Computed values

- B2 TaRu [Pm-3m]: MACE-MPA-0 (machine-learned potential) average volume per atom 15.9 Å³/atom; vs observed: volume = 16.19 Å³/atom (diffraction)
- Na2FBr [Pmmn], -2.4% biaxial strain in the (100) plane: DFT-PBE cell parameter a 3.725 Å, b 5.547 Å, c 7.563 Å, ρ 3.079 g cm⁻³, mean nearest-neighbour (NN) spacing 2.489 Å, d_min(Na–first shell) 2.342 Å
- BaYbPBr [R3m], -3.6% uniaxial strain along [0001], other dimensions held: DFT-PBE (remark: 4f levels left out) computed bandgap energy 1.31 eV
- monoclinic MgCdCu2O4 [Pm]: DFT-PBEsol average volume per atom 12.3 Å³/atom